Computed values

## Al2LiO2N (space group Pnnm)
r2SCAN+rVV10 results
bulk elastic modulus: 134 GPa

## pyrite-type SiN2
DFT-HSE06 results
calculated band gap: 6.73 eV

## CaCdSe2 (space group R-3m)
r2SCAN+rVV10 results
modulus of rigidity: 30 GPa
modulus of elasticity: 78 GPa

## Mn2O3 (space group Pbca)
r2SCAN+U results
density: 4.94 g/cm^3
ΔE vs. competing phases: -12 meV per atom
experimental value: density = 4.89 g/cm³ (α, 298 K)

## Pb2Cu2Nb3 (space group Cmmm)
DFT-r2SCAN results
density: 9.61 g/cm^3
E_coh: 4.58 eV atom⁻¹
electronic DOS g(E_F): 0.583 per eV per atom

## Cu8GdLiSb6F48 (space group R-3)
DFT-r2SCAN results
remark: the magnetic order is undecided
maximum local moment m_max: 6.84 μ_B
saturation magnetization: 0.01 T
lowest energy among non-FM spin configurations, referenced to FM: 0.0 meV per magnetic atom

## Y2MgTe4 (space group R-3m)
r2SCAN+rVV10 results
modulus of rigidity: 19 GPa
modulus of elasticity: 46 GPa

## Hf4Nb8TlSi12Sb8Te4 (space group I4/mmm)
r2SCAN+rVV10 results
remark: the magnetic order is undecided
maximum local moment m_max: 0.08 μ_B
saturation magnetization: 0.01 T
absolute DOS spin polarization at E_F: 12 %

## Ga4Pt3Cs (space group P4/mmm)
r2SCAN+rVV10 results
bulk elastic modulus: 37 GPa

## Cu2SiTe2Se(021) surface (space group Cmc21)
DFT-r2SCAN results
remark: may be polar
surface energy γ: 0.33 J m-2

## Y4Ir3TaO14 (space group R-3m), (10-11) surface
DFT-r2SCAN results
surface energy γ: 1.49 J m-2

## BiLi7Se2 (space group Ibam), neutral Se vacancy defect
DFT-r2SCAN results
change in net magnetic moment per vacancy: 0.00 μ_B

## CaLaAgHgO4 (space group P2/m)
DFT-r2SCAN results
cell volume per atom: 18.3 Å3/atom

## Sr7PbO8 (space group Fm-3m)
the study of doping limits (r2SCAN, against HSE06's band edges) results
p-type Fermi-level pinning energy above the valence-band maximum: 1.00 eV
upper limit of the Fermi level under n-type doping, measured down from the CBM: 1.76 eV

## inverse trirutile Cr2WO6 (space group P42/mnm), u: Cr 2.5
r2SCAN+U with 2.5 eV on Cr results
OER overpotential: 0.39 V
Gibbs free energy change for converting adsorbed OH to adsorbed O: 1.62 eV
free energy of adsorption ΔG_ads of OH: 1.37 eV

## Ti2Al6Mg6SrO20 (space group R-3)
r2SCAN+U results
bulk elastic modulus: 176 GPa

## GaSc2Te (space group I41/amd)
DFT-r2SCAN results
modulus of rigidity: 44 GPa
modulus of elasticity: 108 GPa

## BaTi10Tc8Ge2 (space group P4/mmm)
DFT-r2SCAN results
ΔH_f: -0.56 eV atom⁻¹

## CoWP (space group Pnma)
DFT-r2SCAN results
density: 12.68 g/cm^3
ΔE vs. competing phases: 7 meV per atom
E_coh: 5.73 eV atom⁻¹
electronic DOS g(E_F): 0.37 per eV per atom

## Au3Mo2Ti3C4 (space group P-3m1)
DFT-r2SCAN results
density: 10.70 g/cm^3
ΔE vs. competing phases: 41 meV per atom
E_coh: 6.01 eV atom⁻¹
electronic DOS g(E_F): 0.47 per eV per atom

## Sn3PbTe4 (space group Pm-3m)
r2SCAN+rVV10 results
density: 6.88 g/cm^3
ΔE vs. competing phases: 5 meV per atom
E_coh: 3.27 eV atom⁻¹

## AlFePt2 (space group P4/mmm)
DFT-r2SCAN results
density: 13.95 g/cm^3
ΔE vs. competing phases: 24 meV per atom
E_coh: 5.60 eV atom⁻¹
electronic DOS g(E_F): 0.34 per eV per atom

## BAsO4 (space group C2221)
DFT-r2SCAN results
bulk elastic modulus: 51 GPa
experimental value: BAsO4 (I-4): bulk modulus = 49 GPa (powder, high-pressure X-ray diffraction)

## ScNbFeAl3 (space group R-3m), (01-18) surface
DFT-r2SCAN results
surface energy γ: 1.95 J m-2

## Zr4SiCN4 (space group R3m), isolated Cu impurity
DFT-r2SCAN results
enthalpy of dissolution per Cu atom: 1.29 eV
solution energy of Cu at the solubility limit: 1.48 eV
change in supercell volume due to one Cu atom: 1.7 Å3
heat of solution at saturation minus that from the element: 0.19 eV

## CsHg4In2Ga3Se6S6 (space group P1)
DFT-r2SCAN results
density: 5.68 g/cm^3
E_coh: 2.88 eV atom⁻¹

## Ru2GaGe (space group Fm-3m), interstitial H
DFT-r2SCAN results
E_b of one added H atom: -0.82 eV
ΔV_rel(H_i): 4.8 Å3
total magnetic moment of the cell with one extra H atom relative to the pristine cell: 0.00 μ_B

## Gd8Si4O19 (space group P1)
DFT-r2SCAN results
density: 6.74 g/cm^3
ΔE vs. competing phases: 32 meV per atom
E_coh: 6.87 eV atom⁻¹

## AuCaSb(10-11) surface (space group P63mc)
DFT-r2SCAN results
surface energy γ: 0.64 J m-2

## Mo3NaSe3 (space group P63/m)
r2SCAN+rVV10 results
ΔH_f: -0.74 eV atom⁻¹

## HfTe3O8 (space group Ia-3)
DFT-r2SCAN results
magnetization M: 0.00 μ_B/atom

## YLaI3Br3 (space group R3)
DFT-HSE06 results
magnetization M: 0.00 μ_B/atom